HSE06 gives Pt$_3$Se (space group Cmcm, #63) (under an applied pressure of 12 GPa) (remark: doubtful: it relaxed to a cell whose proportions differ from the given one's by over 8%) a volume per atom of 16 Å³ per atom.
GFN1-xTB (tight binding) gives SiGe3 (space group P3m1) (+3% biaxial strain in the (0001) plane) a volume per atom of 25 Å³ per atom.
r²SCAN gives TaWMo2C4 (space group P3m1) (at 3 GPa) a volume per atom of 11 Å³ per atom.
SG4 gives PbGe$_3$C$_2$ (space group P3m1, #156) a volume per atom of 18 Å³ per atom.
PET-OMat-S+D3(BJ) (machine-learned potential) gives C$_{12}$H$_{10}$CuN$_{12}$ (space group P$\bar{1}$, #2) a volume per atom of 11 Å³ per atom. In the lab, C12H10CuN12 (P-1) shows a volume of 10.92 Å³/atom (293 K, diffraction).
r²SCAN gives Al2Se3 (space group Pna21) (at 1.5 GPa) a volume per atom of 21 Å³ per atom. Experiment gives Al2Se3 (Cc) at ambient pressure a volume of 24.63 Å³/atom (diffraction).
r²SCAN gives PtNi$_3$Ge$_2$ (space group P4mm, #99) a volume per atom of 13 Å³ per atom.
SevenNet-0 (machine-learned potential) gives RuNi3Cu3Al (space group R3m) a volume per atom of 12 Å³ per atom.
rVV10 predicts that 2H-tantalum diselenide (space group P6$_3$/mmc, #194) ([11$\bar{2}$0] axis strained uniaxially by -2%) has a volume per atom of 23 Å³ per atom. Experiment gives unstrained TaSe2 (P63/mmc) a volume of 21.58 Å³/atom (diffraction).
PBEsol predicts that Nb$_2$BiS$_6$ (space group C2/m, #12) (biaxial ε$_∥$ = -1.5%, (001) plane) has a volume per atom of 22 Å³ per atom.
r²SCAN gives Ba$_2$HgSbBi (space group Cmc2$_1$, #36) (biaxial ε$_∥$ = -1.5%, (001) plane) a volume per atom of 39 Å³ per atom.
SevenNet-0 (machine-learned potential) gives ZrNiZnSi$_2$ (space group I$\bar{4}$m2, #119) a volume per atom of 15 Å³ per atom.
r²SCAN+D3(BJ)-ATM gives C$_6$H$_{12}$Se$_2$ (space group P$\bar{1}$, #2) a volume per atom of 10 Å³ per atom.
rVV10 gives TiSHCl (space group R3m) (-0.8% biaxial strain in the (0001) plane) a volume per atom of 15 Å³ per atom.
r²SCAN gives CrVO4-type gallium phosphate (space group Cmcm, #63) a volume per atom of 10 Å³ per atom. In experiments on GaPO4 (P3121), the volume is 12.74 Å³/atom (293 K, diffraction).
HSE06 predicts that Cs4Au2AsP (space group Amm2) (-0.8% uniaxial strain along [100]) has a volume per atom of 37 Å³ per atom.
r²SCAN+D3(BJ)-ATM gives Ba2Si3O8 (space group P21) (+0.75% biaxial strain in the (001) plane) a volume per atom of 16 Å³ per atom. As measured, unstrained Ba2Si3O8 (P21) has a volume of 15.67 Å³/atom (diffraction).
PET-OMat-S (machine-learned potential) gives IrCo$_4$Ni$_3$ (space group P3m1, #156) a volume per atom of 12 Å³ per atom.
r²SCAN predicts that Lu$_3$ZrAs$_4$ (space group Cmmm, #65) has a volume per atom of 22 Å³ per atom.
PET-MAD-S 1.6 (machine-learned potential) gives ZrTi$_2$MoN$_4$ (space group R3m, #160) (biaxial ε$_∥$ = -0.5%, (0001) plane) a volume per atom of 10 Å³ per atom.
PBEsol gives Fe$_4$CoPt$_3$B$_4$ (space group Amm2, #38) a volume per atom of 10 Å³ per atom.
r²SCAN predicts that Ti$_3$PtB$_4$ (space group Pmmm, #47) has a volume per atom of 10 Å³ per atom.
PBEsol predicts that Ni$_2$Pd$_4$Co$_3$In$_3$ (space group P3m1, #156) has a volume per atom of 14 Å³ per atom.
r²SCAN gives Fe2S3 (space group C2/m) (remark: doubtful) a volume per atom of 17 Å³ per atom.